{"compound": "Ru: the Ru(0001) surface with 3 N and 2 H added, structure 40c61d", "method": "DFT (r2SCAN)", "E − E_initial [eV]": -0.26}
{"compound": "spinel Al₂HgS₄", "method": "r2SCAN, with faces that PET-OMat relaxed and DFT didn't", "energy of formation for a particle size of 5 nm, from surface slabs optimised solely by an ML potential [eV per atom]": -0.911}
{"compound": "crystal of GeO₂ with gallium doping of 10^15.1 per cm³, thermally annealed at 950 °C following 950 °C growth at anion share 0.9 under hydrogen at 10^0 bar", "method": "Our DFT code (r2SCAN)", "remark": "hydrogen from H2 or its compound with the anion, whichever gives it the lower chemical potential; an upper limit", "log10(compensating charge concentration [cm^-3])": 12}
{"compound": "CuBe₂GaTe₄ (copper beryllium gallium telluride)", "space_group": "I4̄", "method": "r2SCAN with spin-orbit coupling", "spin-orbit split-off energy Δ_SO (r2SCAN) [eV]": 0.654, "VBM spin splitting (r2SCAN) [meV]": 0.000, "spin splitting at the bottom of the conduction band with the r2SCAN meta-GGA [meV]": 0.000, "r2SCAN Rashba coefficient α_R at the CBM [eV Å]": 0.15, "proportion of conduction band edge spin polarization along one axis, r2SCAN meta-GGA [%]": 50}
{"compound": "K₂SrHgF₆ (potassium strontium mercury fluoride)", "space_group": "P2₁/c", "method": "DFT (r2SCAN)", "formation enthalpy [eV per atom]": -2.9}
{"compound": "CdTh(AsO4)2", "space_group": "I-4", "method": "r2SCAN+rVV10", "cell volume per atom [Å³ per atom]": 12}
{"compound": "GaSb (dopant: Be, doping density: 10^20.7/cm³, growth: 700 °C at anion share 0.95)", "method": "VASP (PBEsol with hybrid band edges)", "log10 of the free hole concentration p in cm⁻³": 20.60, "common logarithm of the solubility per cubic centimeter": 20.11, "thermodynamic supersaturation [eV]": 0.355}
{"compound": "Er₂Se₂S", "space_group": "Immm", "method": "hybrid DFT (HSE06)", "remark": "4f levels left out", "calculated bandgap energy [eV]": 1.7}
{"compound": "Ag₂Si₂O₅", "space_group": "Ccc2", "method": "DD-r2SCANH with spin-orbit coupling", "calculated bandgap energy [eV]": 4.5}
{"compound": "Mo(100)|CaO|MgO|MnO at −1% strain", "method": "VASP (PBE+U)", "WF [eV]": 2.66, "energy of ordering (ΔE_order) [meV]": 21.4, "stress–thickness product σ_f·t_f [N/m]": -6.84, "interface separation work (W_sep) [J/m^2]": 1.57}
{"compound": "Ca5Au3", "space_group": "I4/mcm", "experiment": "volume 27.83 Å³/atom (diffraction)", "method": "DFT (PBE)", "cell volume per atom [Å³ per atom]": 28}
{"compound": "B₄O₅S", "space_group": "P2₁/m", "method": "r2SCAN+rVV10", "cell volume per atom [Å³ per atom]": 12}